Simulation summary

Q: What does hybrid DFT (HSE06) give for TiPdIn in P63/mmc, hexagonal?
A: The atomic volume is 17 Å3/atom.

Task: estimate the hybrid DFT (HSE06) result for LaSc2In3Te6 in Cm.
Answer: direction-averaged hole mass m_h (harmonic mean) 0.217 m0, maximum zone-centre phonon frequency ω_max of the modelled cell 219.1 1/cm and energy relative to the composition-weighted average of ScInTe2 and LaInTe2 in their R3m forms 12.74 meV/atom

Task: estimate the DFT-PBEsol result for AgCuSb in F-43m, cubic.
Answer: mean density of states in a window of roughly ±0.2 eV centred on E_F 0.326 states/eV per atom, mean Fermi speed 10.23 10⁵ m/s, Hill-averaged shear modulus G_H 25.26 GPa, Young's modulus (Voigt–Reuss–Hill average) 69.40 GPa, second-order elastic constant C11 121.3 GPa and second-order elastic constant C12 76.61 GPa

Task: estimate the hybrid DFT (HSE06) result for Ta2W3Mn in R-3m, rhombohedral (remark: doubtful; without LO-TO splitting).
Answer: top zone-centre optical mode 366 1/cm

Task: estimate the r²SCAN+rVV10 result for CoC2N2S2 in C2/m (at 2 GPa).
Answer: atomic volume 15 Å3/atom
As measured, CoC2N2S2 (C2/m) at ambient pressure has a volume of 16.55 Å³/atom (2 K, diffraction).

Task: estimate the r²SCAN+D3(BJ) result for silver(II) triflate (AgC2S2O6F6) in P-1, triclinic.
Answer: formation enthalpy -1.4 eV/atom

Q: What does mBJ give for Al2PAs in P-4m2, tetragonal (at 1 GPa)?
A: The calculated E_g^dir is 2.209 eV.

Q: What does CAM-B3LYP give for Rb2K2SeS in Pmn21, orthorhombic (biaxially strained by +1% in the (010) plane, cell otherwise fixed)?
A: The calculated bandgap is 5.6 eV.

Q: What does BEEF-vdW give for Hf3Zr5Al4 in Cm, monoclinic?
A: The atomic volume is 21 Å3/atom.

Q: What does DFT-PBEsol give for WPd2Ag in P4/mmm, tetragonal?
A: The mean density of states in a window of roughly ±0.2 eV centred on E_F is 0.459 states/eV per atom, the mean Fermi speed is 5.610 10⁵ m/s, the Hill-averaged shear modulus G_H is 81.48 GPa, the Young's modulus (Voigt–Reuss–Hill average) is 214.9 GPa, the second-order elastic constant C11 is 359.8 GPa and the second-order elastic constant C12 is 95.03 GPa.

Q: What does LMBJ give for Cd2ZnO3 in Cc, monoclinic?
A: The calculated bandgap is 1.7 eV.

Task: estimate the DFT (LDA) result for Zn2SnSiN4 in I-4, tetragonal ((001) biaxial strain, ε = +2%).
Answer: calculated bandgap 1.8 eV

Task: estimate the DFT (r2SCAN) result for CaAl2Si2-type BaMg2As2.
Answer: atomic volume 27 Å3/atom

Task: estimate the DFT (LDA) result for In2AlBAs4 in Amm2 (at 4 GPa).
Answer: atomic volume 21 Å3/atom

Task: estimate the hybrid DFT (HSE06) result for TiAg3Se4 in P-43m, cubic.
Answer: mean density of states in a window of roughly ±0.2 eV centred on E_F 0.490 states/eV per atom

Task: estimate the DFT (LDA) result for Nb2Mn3Si in R-3m, rhombohedral.
Answer: magnetic moment per atom 0.4 μB per atom

Task: estimate the DFT-PBEsol result for LuAlCO in R-3m (on the lattice of ScAlCO).
Answer: calculated bandgap 0.2 eV

Task: estimate the r²SCAN+rVV10 result for MgCd3Pd6Si2 in R3m, rhombohedral.
Answer: mean density of states in a window of roughly ±0.4 eV centred on E_F 0.265 states/eV per atom

Task: estimate the optPBE-vdW result for Al2PSb in P-4m2 (+2% biaxial strain in the (110) plane).
Answer: strain-induced change in total energy 5.919 meV/atom and mean in-plane stress σ_∥ (positive = tensile) 1.852 GPa

Q: What does DFT-PBEsol give for TiIr3O8 in R-3?
A: The second-order elastic constant C33 is 490.1 GPa, the second-order elastic constant C44 is 143.8 GPa, the ν (Hill average) is 0.300, the polycrystalline P-wave velocity is 6.742 km s⁻¹, the isotropic aggregate V_S is 3.603 km s⁻¹ and the θ_D from the mean sound velocity is 564.5 K.

Task: estimate the DFT (LDA) result for BaRaZrSnO6 in F-43m, cubic.
Answer: isotropic aggregate V_S 3.572 km s⁻¹ and θ_D from the mean sound velocity 488.6 K

Task: estimate the DFT-PBEsol result for HfNbWC2 in R3m, rhombohedral.
Answer: mean density of states in a window of roughly ±0.2 eV centred on E_F 0.296 states/eV per atom, Hill-averaged shear modulus G_H 156.4 GPa, Young's modulus (Voigt–Reuss–Hill average) 389.6 GPa, second-order elastic constant C11 473.7 GPa, second-order elastic constant C12 104.1 GPa and second-order elastic constant C13 167.5 GPa

Q: What does AM05 give for Cd3HgS2Te2 in P3m1, trigonal (uniaxial [0001] strain of +2%, laterally clamped)?
A: The strain-induced change in total energy is 2.756 meV/atom and the uniaxial stress (tension positive) is 1.515 GPa.

Q: What does DFT-PBEsol give for ZrCoZnIn in F-43m?
A: The mean density of states in a window of roughly ±0.4 eV centred on E_F is 0.517 states/eV per atom.